Computed values

orthorhombic Si₂GeO₆ (C222, no. 21), (001) in-plane biaxial strain of +1.6%
functional: HSE06@PBE
computed E_g (direct): 6.608 eV

tetragonal GeO₂
functional: WC
computed E_g (direct): 0.898 eV
expt.: band gap = 4.68 eV (rutile, 10 K, optical absorption)

MoSi2-type OsAl₂, under biaxial strain of +1.6% in the (001) plane, other dimensions fixed
functional: HSE06+D3(BJ)+SOC
computed E_g (direct): 1.826 eV

orthorhombic Ge₃SiO₈ (Immm, no. 71), uniaxial strain ∥ [100]: -3.6%
functional: PBE
computed E_g (direct): 2.366 eV

Cs3RbCl4 (Cmmm), +2% biaxial strain in the (001) plane
functional: HSE06@PBE
computed E_g (direct): 6.024 eV

cubic Sn₃SiC₄ (P-43m, no. 215), (001) in-plane biaxial strain of +1%
functional: PBEsol
computed E_g (direct): 1.646 eV

rhombohedral CdCl₂ (R-3m, no. 166)
functional: HSE06@PBE
computed E_g (direct): 4.987 eV
expt.: band gap = 6.4 eV (single crystal, near-normal-incidence reflectance)

SnSiO4 (Cmmm), +1.5% biaxial strain in the (001) plane, other dimensions held
functional: HSE06@PBE
computed E_g (direct): 3.297 eV

Mo4SeTe7 (P3m1)
functional: PBE0@PBE
computed E_g (direct): 1.810 eV

tetragonal Sr₂AlNbO₆ (P4/mmm, no. 123)
functional: HSE06
computed E_g (direct): 2.378 eV

rhombohedral Y₂ScInN₄ (R3m, no. 160), (11-20) in-plane biaxial strain of +2.4%
functional: WC
computed E_g (direct): 1.206 eV

tetragonal HfO₂ (P4₂/nmc, no. 137)
functional: PBE
computed E_g (direct): 4.830 eV
expt.: HfO2 (monoclinic, P21/c): smallest direct gap = 5.61 eV (powder, 300 K, diffuse reflectance)

orthorhombic ZnGeN2 (Pna21), +4.5% shear strain between [001] and [010]
functional: PBE
computed E_g (direct): 1.855 eV
expt.: unstrained ZnGeN2 (beta-NaFeO2-type orthorhombic, Pna21): band gap = 3.4 eV (powder, UV-vis diffuse reflectance)

orthorhombic HfZr₃O₈ (Pmmm, no. 47)
functional: rev-vdW-DF2
computed E_g (direct): 3.386 eV

trigonal LaLuAl₂O₆ (P-3m1, no. 164)
functional: LDA
computed E_g (direct): 3.537 eV

zinc-blende AlAs (F-43m), -1% biaxial strain in the (001) plane
functional: GW (G0W0@PBE)
computed E_g (direct): 2.529 eV
expt.: unstrained AlAs (zinc blende, F-43m): smallest direct gap = 2.9 eV (photoresponse of surface barrier contact)

rhombohedral CaZn₃O₄ (R3m, no. 160)
functional: r2SCAN0
computed E_g (direct): 3.648 eV

ZrGeSi2O8 (Imm2)
functional: HSE06@PBE
computed E_g (direct): 4.653 eV

cubic In₃GaP₄ (P-43m, no. 215)
functional: GW (G0W0@PBEsol)
computed E_g (direct): 1.345 eV
expt.: In0.75Ga0.25P (P63mc): band gap = 1.6 eV (nanostructure, 10 K, photoluminescence assigned to band-to-band emission)

HfS₂, free-standing 2D crystal, strained +2.25% along both in-plane axes
functional: PBE
computed E_g (direct): 2.118 eV

tetragonal Pb₂SSe (P4/mmm, no. 123), (110) in-plane biaxial strain of -2.4%
functional: HSE06
computed E_g (direct): 0.234 eV
expt.: unstrained PbS0.5Se0.5 (alloy, Fm-3m): band gap = 0.33 eV (300 K)

2H-SiC, (0001) in-plane biaxial strain of +2%
functional: HSE06
computed E_g (direct): 4.822 eV
expt.: unstrained SiC (cubic, F-43m): smallest direct gap = 6.0 eV (300 K)

Ga5AlN6 (P3m1), -1% biaxial strain in the (0001) plane
functional: HSE06@PBE
computed E_g (direct): 3.516 eV

Ga₂TeSe, free-standing 2D crystal, strained -0.5% along both in-plane axes
functional: HSE06
computed E_g (direct): 1.991 eV